Pd5 Sn3 [No. 65] by DFT (r2SCAN) -> cell volume per atom 17 Å³ per atom
sulvanite-type copper tantalum sulfide by DFT (r2SCAN) -> cell volume per atom 21 Å³ per atom
Ca1 Mg5 Y2 [No. 65] by DFT (r2SCAN) -> cell volume per atom 27 Å³ per atom
Bi4 Rb2 Se7 [No. 11] by DFT (r2SCAN) -> cell volume per atom 33 Å³ per atom
Bi2Sn2S5 [P-3m1] by HSE06+D3 -> cell volume per atom 24 Å³ per atom
Ge1 Sc2 Se4 [No. 227] by r2SCAN+rVV10 -> cell volume per atom 25 Å³ per atom
CeCu4Al [Cmmm] by DFT (r2SCAN) -> cell volume per atom 16 Å³ per atom
As1 Te5 Zr4 [No. 12] by DFT (r2SCAN) -> cell volume per atom 28 Å³ per atom
Au1 Cs1 Se3 Sn1 [No. 12] by r2SCAN+rVV10 -> cell volume per atom 33 Å³ per atom
Mg2 N3 Ta1 [No. 36] by r2SCANh -> cell volume per atom 13 Å³ per atom
cubic bismuth stannate by DFT (r2SCAN) -> cell volume per atom 14 Å³ per atom
Al2 C1 [No. 194] by DFT (r2SCAN) -> cell volume per atom 13 Å³ per atom
Hg8Cd24AlTe32 [Cm], no spin by r2SCAN+rVV10 -> cell volume per atom 35 Å³ per atom
Ca2 O8 Sn3 [No. 12] by DFT (r2SCAN) -> cell volume per atom 14 Å³ per atom
cubic scandium oxide [No. 206] by r2SCAN+rVV10 -> cell volume per atom 12 Å³ per atom; vs lab value: volume 11.92 Å³/atom (diffraction)
Sr2SeBr2 [P-3m1] by HSE06+D3 -> cell volume per atom 32 Å³ per atom
Be12 W1 [No. 139] by DFT (r2SCAN) -> cell volume per atom 8 Å³ per atom
β-zinc diphosphide [No. 14] by DFT (r2SCAN) -> cell volume per atom 20 Å³ per atom; vs lab value: ZnP2 (P43212): volume 19.82 Å³/atom (diffraction)
Ba16 I48 Mg1 Mn7 [No. 2] by r2SCAN+U+rVV10 -> cell volume per atom 40 Å³ per atom
Ca4 Mg3 [No. 148] by DFT (r2SCAN) -> cell volume per atom 33 Å³ per atom
N1 Y6 [No. 148] by DFT (r2SCAN) -> cell volume per atom 28 Å³ per atom
C4 O3 Ti8 [No. 12] by DFT (r2SCAN) -> cell volume per atom 11 Å³ per atom
Mg2Fe2Ti2VO4(PO4)5 [P1] by r2SCAN+U -> cell volume per atom 12 Å³ per atom
C3 Hf1 Ti2 [No. 71] by DFT-PBEsol -> cell volume per atom 11 Å³ per atom
La4SeBr5 [C2/m] by DFT (r2SCAN) -> cell volume per atom 33 Å³ per atom
Ca1 Pd2 Y2 [No. 148], spin polarisation off by r2SCAN+rVV10 -> cell volume per atom 24 Å³ per atom
Bi1 Si1 Te3 [No. 148] by HSE06+D3 -> cell volume per atom 31 Å³ per atom
F48 Os1 Pd8 Pt7 [No. 148] by r2SCAN0 -> cell volume per atom 13 Å³ per atom
KCuO [I4/mmm] by DFT (r2SCAN) -> cell volume per atom 20 Å³ per atom; vs lab value: volume 19.82 Å³/atom (diffraction)
MgCd4O5 [I-4] by DFT (r2SCAN) -> cell volume per atom 15 Å³ per atom
As1 Sc1 Te1 [No. 62] by r2SCAN+D4 -> cell volume per atom 22 Å³ per atom
As1 K1 Mg1 O4 [No. 7], spin polarisation off by DFT (r2SCAN) -> cell volume per atom 16 Å³ per atom